Calculated properties

1. Li4RhF7 (F-43m, No. 216): HSE06 theoretical VBM–CBM gap 4.3 eV
2. vacancy-ordered double perovskite Cs2HfCl6, start: r²SCAN: GW (G0W0 from r²SCAN) theoretical VBM–CBM gap 7.2 eV; vs expt.: optical gap = 5.6 eV (powder, photoluminescence excitation maximum of the intrinsic 375 nm emission)
3. Li3V2O5 (C2/m, No. 12): r²SCAN+U theoretical VBM–CBM gap 0.9 eV
4. KSrBi (Pnma, No. 62): HSE06 theoretical VBM–CBM gap 1.3 eV
5. CsAuTe (R-3c, No. 167): r²SCAN+rVV10 theoretical VBM–CBM gap 2.0 eV
6. ZrI3 (R32, No. 155): r²SCAN+D4 theoretical VBM–CBM gap 0.7 eV
7. Li4NbSe2Cl3 (P6_3/mmc, No. 194): HSE06 theoretical VBM–CBM gap 1.6 eV
8. Li2LuYO4 (Pmc2_1, No. 26): HSE06 theoretical VBM–CBM gap 6.3 eV
9. InSI (P3m1): HSE06 theoretical VBM–CBM gap 0.7 eV
10. Mg2SnF6 (P-31m, No. 162): HSE06 theoretical VBM–CBM gap 5.6 eV
11. Na4AgAuP2 (C2/m, No. 12): HSEsol theoretical VBM–CBM gap 0.9 eV
12. Fe2ClF5 (I4_1md, No. 109): r²SCAN+U theoretical VBM–CBM gap 2.7 eV